Calculated properties

compound	space group	case	method	remark	result	measured
rhodochrosite (MnCO3)	R-3c	-	GGA-PBE	-	maximum local spin moment 4.865 Bohr magnetons	ordered moment = 5 μB (calcite, for Mn)
CsRbMnHgF6	P42/mmc	-	HSEsol	-	maximum local spin moment 4.498 Bohr magnetons	-
Mg3Co2Ga	Fd-3m	-	GGA-PBE	-	maximum local spin moment 0.390 Bohr magnetons	-
Cs3Mn2VO8	P-3m1	-	r²SCAN	-	maximum local spin moment 1.910 Bohr magnetons	-
MnNi	Amm2	+1% uniaxial strain along [010]	GGA-PBEsol	-	maximum local spin moment 1.994 Bohr magnetons; energy relative to the unstrained structure 0.658 meV atom⁻¹; σ (uniaxial, tension positive) 1.933 GPa	-
MoReTe4	P-6m2	at 2 GPa	GGA-PBE	doubtful	maximum local spin moment 0.562 Bohr magnetons	-
TiYSc2O6	R32	-	HSE	-	maximum local spin moment 0.842 Bohr magnetons	-
La3Cr3Bi4	I-4	-	GGA-PBE	-	maximum local spin moment 3.790 Bohr magnetons	-
VNb2TaSe8	Cmmm	-	GGA-PBE	doubtful	maximum local spin moment 1.457 Bohr magnetons	-
CsNiVF6	Imma	-	PBE+U	-	maximum local spin moment 1.890 Bohr magnetons	-
Sr2NiMoO6	I4/m	+3% uniaxial strain along [100]	r²SCAN	-	maximum local spin moment 1.675 Bohr magnetons	unstrained Sr2NiMoO6 (I4/m): ordered moment = 1.88 μB (for Ni, 20 K, neutron powder diffraction)
BaNiF4	Cmc21	-0.75% uniaxial strain along [100]	vdW-DF	-	maximum local spin moment 1.706 Bohr magnetons	unstrained BaNiF4 (orthorhombic, Cmc21): ordered moment = 1.96 μB (for Ni, 4.2 K)